Task: estimate the PET-OMat-S (machine-learned potential) result for ordered Cd$_{0.5}$Mg$_{0.5}$ (Pm-3m).
Answer: elastic stiffness constant C$_{11}$ 34.77 GPa, elastic stiffness constant C$_{12}$ 42.92 GPa and elastic stiffness constant C$_{44}$ 21.32 GPa

Q: What does PBE+D3 give for CdZn3O4 (Cm) (-1% biaxial strain in the (100) plane)?
A: The reciprocal of the direction-averaged inverse hole effective mass is 0.255 m_0.

Task: estimate the SevenNet-0 (machine-learned potential) result for Cu6AlSn (Pmm2) (+3% uniaxial strain along [001]).
Answer: cell volume per atom 13.5 Å³ per atom

Q: What does SevenNet-0 (machine-learned potential) give for magnetite (Fe$_3$O$_4$) ((001) plane strained biaxially by +1.6%, remaining dimensions unchanged)?
A: The E$_{strain}$ is 3.774 meV atom⁻¹ and the mean in-plane stress (negative in compression) is 3.462 GPa.

Task: estimate the PET-OMat-S (machine-learned potential) result for ordered MgS$_{0.375}$Se$_{0.375}$Te$_{0.25}$ (P3m1).
Answer: elastic stiffness constant C$_{44}$ 13.42 GPa

Task: estimate the PET-MAD-S 1.6 (machine-learned potential) result for CuLi$_2$NaSe$_4$Ti (P-42m) (-3% equibiaxial strain in (001)).
Answer: E$_{strain}$ 7.601 meV atom⁻¹ and mean in-plane stress (negative in compression) -1.696 GPa

Task: estimate the HSE06 result for ordered Si$_{0.5}$Ge$_{0.5}$ (P3m1).
Answer: theoretical band gap E$_g$ 1.02 eV
Experimentally, Si0.5Ge0.5 (alloy, amorphous) has an optical gap of 1.45 eV (film, hydrogenated a-Si,Ge:H, about 50 at.% Ge, glow discharge, Tauc plot).

Task: estimate the PET-MAD-S 1.6 (machine-learned potential) result for Hf$_3$N$_8$Sn$_3$ (R-3m) (+1% equibiaxial strain in (11-20)).
Answer: cell volume per atom 13.3 Å³ per atom

Q: What does PBE give for A15 AlNb$_3$ (Pm-3n) (remark: doubtful: it includes the strain energy of another functional's geometry)?
A: The formation energy per atom is -0.18 eV per atom.
In experiments on it, the formation enthalpy is -77 kJ/mol (powder, 298 K, Knudsen effusion vapour pressure).

Task: estimate the r2SCAN result for rutile-type F$_2$Fe (+2% equibiaxial strain in (001)) (remark: doubtful).
Answer: average nearest-neighbor distance ⟨d$_{NN}$⟩ 1.994 Å

Task: estimate the r2SCAN result for HfO$_6$SnSr$_2$ (P4/mmm).
Answer: theoretical band gap E$_g$ 3.46 eV

Task: estimate the WC result for Fe8Co7Ni (P4/mmm) (-0.5% biaxial strain in the (001) plane).
Answer: theoretical band gap E$_g$ 0.00 eV